Simulation summary

Task: estimate the vdW-DF-C09 result for the aluminum molybdenum nitride AlMoN<sub>2</sub> [P-3m1].
Answer: density of states within about 0.2 eV of the Fermi level 0.285 states/eV per atom and mean Fermi velocity 6.466 10⁵ m/s

Q: What does AM05 give for Zr2TiPdSi4 [Pm] (+4.5% uniaxial strain along [001])?
A: The density of states within about 0.2 eV of the Fermi level is 0.435 states/eV per atom.

As measured, unstrained MnZn3 (α) has an ordered moment of 2.5 μB (for Mn, neutron diffraction).
Q: What does PW91 give for MnZn3 [Pm-3m] (on the lattice of MnNi3)?
A: The density of states within about 0.2 eV of the Fermi level is 0.434 states/eV per atom, the mean Fermi velocity is 4.334 10⁵ m/s, the spin polarisation near the Fermi level is 11.62 % and the largest spin moment on one atom is 1.905 μB.

Q: What does r2SCAN meta-GGA give for MgHg2PbO4 [Pmmm] (at 3 GPa) (remark: doubtful)?
A: The density of states within about 0.2 eV of the Fermi level is 0.081 states/eV per atom.

Q: What does rSCAN give for Sc<sub>2</sub>PBr [P4/mmm] (external pressure of 12 GPa)?
A: The density of states within about 0.2 eV of the Fermi level is 1.062 states/eV per atom and the mean Fermi velocity is 2.923 10⁵ m/s.

Task: estimate the GGA-PBEsol result for the tantalum vanadium sulfide TaVS<sub>5</sub> [I4mm].
Answer: density of states within about 0.2 eV of the Fermi level 0.590 states/eV per atom

Q: What does GGA-PBEsol give for the ruthenium platinum nickel silicide Ru<sub>2</sub>PtNiSi<sub>4</sub> [Pm]?
A: The density of states within about 0.2 eV of the Fermi level is 0.212 states/eV per atom.

Q: What does r2SCAN meta-GGA give for Ru2SbS [Pmm2]?
A: The density of states within about 0.2 eV of the Fermi level is 0.493 states/eV per atom and the mean Fermi velocity is 3.885 10⁵ m/s.

Task: estimate the RPBE result for L12 NiAu<sub>3</sub> (remark: doubtful).
Answer: density of states within about 0.2 eV of the Fermi level 0.757 states/eV per atom and mean Fermi velocity 4.095 10⁵ m/s

Q: What does r²SCAN+SOC give for Ni3Sn4 [C2/m] (+1% uniaxial strain along [010])?
A: The density of states within about 0.2 eV of the Fermi level is 0.395 states/eV per atom, the energy relative to the unstrained cell is 0.659 meV/atom and the uniaxial stress, positive in tension is 1.198 GPa.

Q: What does GGA-PBE give for the strontium nickel arsenide SrNi<sub>2</sub>As<sub>2</sub> [I4/mmm] (external pressure of 1.5 GPa)?
A: The density of states within about 0.2 eV of the Fermi level is 0.567 states/eV per atom.

Task: estimate the GGA-PBEsol result for intermetallic Hf<sub>2</sub>Rh [I4/mcm].
Answer: density of states within about 0.2 eV of the Fermi level 1.301 states/eV per atom

Measurements on Co (cubic close-packed (fcc), nanocrystalline, Fm-3m) find an ordered moment of 1.8 μB (film, 21.6 nm, for Co, 300 K, SQUID magnetometry).
Q: What does rSCAN give for face-centered cubic Co?
A: The density of states within about 0.2 eV of the Fermi level is 0.707 states/eV per atom, the mean Fermi velocity is 5.181 10⁵ m/s, the spin polarisation near the Fermi level is -63.78 % and the largest spin moment on one atom is 1.934 μB.

Q: What does r2SCAN meta-GGA give for ZrWN [Cm]?
A: The density of states within about 0.2 eV of the Fermi level is 0.318 states/eV per atom.

Q: What does r2SCAN meta-GGA give for intermetallic IrNi<sub>2</sub>Cu<sub>2</sub> [R-3m] (cell parameters taken from CoNi<sub>2</sub>Cu<sub>2</sub>)?
A: The density of states within about 0.2 eV of the Fermi level is 0.904 states/eV per atom.

Q: What does WC give for CoNiGeSi [Pmn2<sub>1</sub>] (cell parameters taken from PdNiGeSi)?
A: The density of states within about 0.2 eV of the Fermi level is 0.415 states/eV per atom.

Task: estimate the WC result for a 2D slab of VSnS<sub>2</sub>Se<sub>2</sub>.
Answer: density of states within about 0.2 eV of the Fermi level 0.446 states/eV per atom

Task: estimate the GGA-PBEsol result for the molybdenum rhenium sulfide MoReS<sub>4</sub> [P-6m2] (remark: doubtful: the average over energy may be far from the value at the Fermi level itself, and can even change the other way).
Answer: density of states within about 0.2 eV of the Fermi level 0.601 states/eV per atom

Task: estimate the GGA-PBEsol result for the lithium cadmium antimonide Li<sub>2</sub>CdSb [Fm-3m] (remark: doubtful).
Answer: density of states within about 0.2 eV of the Fermi level 0.259 states/eV per atom and mean Fermi velocity 10.02 10⁵ m/s

Task: estimate the GGA-PBE result for intermetallic ScCu<sub>2</sub> [I4/mmm].
Answer: density of states within about 0.2 eV of the Fermi level 0.396 states/eV per atom and mean Fermi velocity 4.964 10⁵ m/s

Q: What does GGA-PBEsol give for the cobalt nickel silicide CoNi<sub>3</sub>Si<sub>4</sub> [R3] ((0001) plane strained biaxially by +1%)?
A: The density of states within about 0.2 eV of the Fermi level is 0.313 states/eV per atom.

Task: estimate the revPBE result for a 2D slab of ordered NbMoS<sub>2.5</sub>Se<sub>1.5</sub>.
Answer: density of states within about 0.2 eV of the Fermi level 0.566 states/eV per atom

Q: What does GGA-PBE give for intermetallic Ni<sub>4</sub>AgCuSn<sub>2</sub> [R-3m] (biaxially strained by +1.5% in the (10-10) plane, cell otherwise fixed)?
A: The density of states within about 0.2 eV of the Fermi level is 0.580 states/eV per atom, the energy relative to the unstrained cell is 5.803 meV/atom and the mean in-plane stress, positive in tension is 4.263 GPa.

Q: What does GGA-PBEsol give for the cobalt nickel telluride CoNiTe<sub>2</sub> [P-3m1] (+2% [0001] uniaxial strain, lateral dimensions fixed)?
A: The density of states within about 0.2 eV of the Fermi level is 0.837 states/eV per atom, the mean Fermi velocity is 3.209 10⁵ m/s, the energy relative to the unstrained cell is 4.231 meV/atom and the uniaxial stress, positive in tension is 3.451 GPa.

Q: What does GGA-PBEsol give for W [Fm-3m]?
A: The density of states within about 0.2 eV of the Fermi level is 1.244 states/eV per atom and the mean Fermi velocity is 4.908 10⁵ m/s.

Task: estimate the GGA-PBEsol result for Sr2FeVO6 [P4/mmm].
Answer: density of states within about 0.2 eV of the Fermi level 0.266 states/eV per atom, spin polarisation near the Fermi level -32.81 % and largest spin moment on one atom 2.642 μB

Task: estimate the GGA-PBEsol result for CsCl-type MgRh [Pm-3m].
Answer: density of states within about 0.2 eV of the Fermi level 0.624 states/eV per atom, mean Fermi velocity 5.986 10⁵ m/s, shear modulus (Hill average) 63.00 GPa, Young's modulus (Hill average) 162.7 GPa, elastic constant C11 186.3 GPa and elastic constant C12 101.5 GPa

Task: estimate the r²SCAN+D3(BJ) result for In [I-43d] ((001) plane strained biaxially by -3%).
Answer: density of states within about 0.2 eV of the Fermi level 0.465 states/eV per atom

Task: estimate the DFT-LDA result for Mn2Pd3Ni3 [P4mm].
Answer: density of states within about 0.2 eV of the Fermi level 1.134 states/eV per atom, spin polarisation near the Fermi level 4.04 % and largest spin moment on one atom 3.415 μB

Task: estimate the LDA (VWN) result for intermetallic Fe<sub>5</sub>Co<sub>3</sub>PtNi [Amm2] ((001) plane strained biaxially by +2%).
Answer: density of states within about 0.2 eV of the Fermi level 1.233 states/eV per atom, spin polarisation near the Fermi level -23.00 % and largest spin moment on one atom 2.604 μB

Q: What does DFT-LDA give for HfWCSn [R3m]?
A: The density of states within about 0.2 eV of the Fermi level is 0.501 states/eV per atom and the mean Fermi velocity is 4.828 10⁵ m/s.

Task: estimate the GGA-PBE result for the titanium platinum nickel silicide TiPtNi<sub>2</sub>Si<sub>4</sub> [Pm] (biaxially strained by +1.6% in the (001) plane, cell otherwise fixed).
Answer: density of states within about 0.2 eV of the Fermi level 0.360 states/eV per atom, energy relative to the unstrained cell 6.611 meV/atom and mean in-plane stress, positive in tension 4.525 GPa